Task: estimate the GFN1-xTB (tight binding) result for zincblende SiGe ((001)-plane biaxial strain: -2.4%) (remark: without LO-TO splitting).
Answer: highest-frequency Γ mode without LO–TO splitting 350 cm⁻¹
In the lab, Si0.5Ge0.5 (diamond-type random alloy, Fd-3m) shows a highest zone-centre phonon of 490 cm⁻¹ (film, 300 K, Raman scattering).